Calculated properties

DFT (PBEsol) predicts that VCoNiSi3 (#160) has a DOS within ~0.4 eV of E_F of 0.544 states/eV per atom. SevenNet-0 (machine-learned potential) predicts that Al2NP (P3m1) has a volume per atom of 14.9 A^3/atom. MACE-MPA-0 (machine-learned potential) gives HfSn2S5Se (#8) (remark: doubtful: it includes the strain energy of another functional's geometry) a formation energy per atom of -0.74 eV atom⁻¹. DFT (PBEsol) predicts that a neutral Cu interstitial in rhombohedral GeSe (R3m) (32-atom cell) has a largest displacement magnitude among host-lattice atoms of 0.275 angstrom. DFT (PBE) predicts that the point defect Al_Si (site 2 of 2) in ordered Ge0.25Si0.75O2 (#5) (on 1 of 6 sublattice sites) has a total spin magnetic moment of the cell of 1 μ_B and a maximum spin magnetic moment on a single atom of 0.156 μ_B. Experiment gives CdSe (F-43m) an electron mass of 0.119 m_e (film, doped, 10.5 nm, 4.2 K, cyclotron resonance). r2SCAN+D3(BJ) gives cubic CdSe (#216) an electron effective mass of 0.10 m_0. In the lab, TlPbI3 (Cmcm) shows a band gap of 2.3 eV (indirect). HSE03 gives TlPbI3 (Cmcm) a calculated band gap of 2.66 eV. As measured, bulk BaS (NaCl type, Fm-3m) has a smallest direct gap of 3.94 eV (single crystal, 2 K, direct gap at X point). revPBE+D3 predicts that a rock-salt BaS(110) slab (#225) (film thickness 6.7 Å) has a calculated direct band gap of 1.240 eV. DFT (PBEsol) gives CsRbSnI6 (#216) a compression modulus of 12 GPa. optB88-vdW predicts that BaSrZrNbO6 (#216) (remark: doubtful) has a DOS within ~0.4 eV of E_F of 0.201 states/eV per atom. Experiment gives the (110) surface of InSb (F-43m) an ionisation energy of 4.77 eV (single crystal, (110) face, 300 K, p-type, 5e14 cm-3, photoelectric emission). DFT-LDA predicts that a zinc-blende InSb(110) slab (film thickness 13.9 Å) has an ionisation energy of 4.59 eV. DFT (PBE) gives a CoCuAl(110) slab (#216) (film thickness 3.9 Å) a surface energy per unit area of 1.17 J/m2. When MgAg (Pm-3m) is measured, the volume is 17.64 Å³/atom (diffraction). PET-MAD-S 1.6 (machine-learned potential) predicts that B2 MgAg (#221) has a volume per atom of 18.0 A^3/atom. DFT (PBE) gives a film with its surfaces parallel to the (110) planes of TlAs (around 9 angstroms thick, outermost arsenic swapped out for bismuth) a calculated band gap of 0.00 eV. DFT (PBE) predicts that the point defect Te_i^{×} in YLaSb2Te2 (#99) (24-atom supercell) (remark: doubtful) has a DOS within ~0.4 eV of E_F of 0.269 states/eV per atom. DFT (PBE) gives Nb4WCN4 (P3m1) a DOS within ~0.4 eV of E_F of 0.217 states/eV per atom. DFT (PBE) gives the point defect Te_P in ordered InP0.5As0.5 (#198) (12.5% Te doping) a lattice parameter along the a axis of 7.489 angstrom, an average of the 4 shortest interatomic distances from the doping site of 2.970 angstrom and a relative change in volume per atom of 2.862 %. DFT (PBE) predicts that an ordered Cd0.5Hg0.5Se0.5Te0.5(11-20) slab (#156) (film thickness 8.9 Å) has an ionisation energy of 5.37 eV. EAM (force field) gives the (010) surface of TiMo (Cmmm) (9.3 Å film) a surface energy per unit area of 1.76 J/m2. r2SCAN meta-GGA predicts that the point defect V_Si^{×} (next to 2 Si, 4 Ti and 2 Zr) in ordered Zr0.25Ti0.75Si2 (#38) (36-atom cell, μ_i = μ_i(pure element)) (remark: doubtful: it includes the strain energy of another functional's geometry) has a defect formation enthalpy ΔH_f of 0.82 eV. DFT (PBE) predicts that TaWMo (#65) has a formation energy per atom of -0.08 eV atom⁻¹. DFT (PBE) predicts that the point defect Zr_Hf in ferroelectric orthorhombic HfO2 (12.5% Zr doping) has a lattice parameter along the a axis of 5.274 angstrom, a b-axis length of 5.055 angstrom, a c lattice constant of 5.085 angstrom, an average of the 7 shortest interatomic distances from the doping site of 2.174 angstrom and a relative change in volume per atom of 0.402 %. r2SCAN meta-GGA predicts that a TiCo2Mn(110) slab (#225) (film thickness 6.0 Å) (remark: doubtful) has a DOS within ~0.2 eV of E_F of 0.651 states/eV per atom, a degree of spin polarisation around E_F of -17.16 % and a maximum spin magnetic moment on a single atom of 3.623 μ_B. LAK gives the point defect Al_Ge (next to 2 S and 1 Se) in a sheet of ordered GeS0.5Se0.5 (25% Al doping) a maximum spin magnetic moment on a single atom of 0.241 μ_B. r2SCAN meta-GGA predicts that a ZrTiNbN3(11-20) slab (#156) (film thickness 4.6 Å) has a calculated band gap of 0.00 eV. MACE-MPA-0 (machine-learned potential) gives InGaScAlO6 (#8) a polycrystalline shear modulus in the Voigt-Reuss-Hill approximation of 65.16 GPa, an aggregate Young's modulus Y (VRH) of 169.4 GPa, a highest Γ-point phonon frequency of the simulation cell of 729.0 cm-1, an enthalpy of mixing ΔH_mix from the Cm end members InGaAl2O6 and InGaSc2O6 of -46.83 meV atom⁻¹, a ν_H of 0.300 and a polycrystalline longitudinal sound velocity of 6.889 km/s. BLYP gives a neutral O vacancy (site 4 of 10) in Lu4AlNbO10 (Cc) (32-atom cell) a calculated widest band gap in the vicinity of the Fermi level of 2.200 eV and a calculated highest occupied to lowest unoccupied eigenvalue gap of 0.756 eV. LDA+U gives a TaVO5(001) slab (#11) (film thickness 12.4 Å) (remark: doubtful: it includes the strain energy of another functional's geometry) a surface energy per unit area of 0.89 J/m2. DFT (PBEsol) predicts that a CaNi2P2(100) slab (#139) (film thickness 3.9 Å) has a DOS within ~0.2 eV of E_F of 0.309 states/eV per atom. DFT (PBEsol) predicts that L10 FeNi (remark: doubtful) has a degree of spin polarisation around E_F of -39.35 %. DFT (PBEsol) predicts that a LaNi2SnSi(100) slab (#107) (film thickness 4.3 Å) has a DOS within ~0.2 eV of E_F of 0.690 states/eV per atom. DFT (PBE) gives a NbPt2Al3(110) slab (#26) (film thickness 11.2 Å) a mean NN distance of 2.538 angstrom, a slab thickness d between the centres of the outermost atoms of 9.757 angstrom and a minimum interatomic distance of 2.438 angstrom.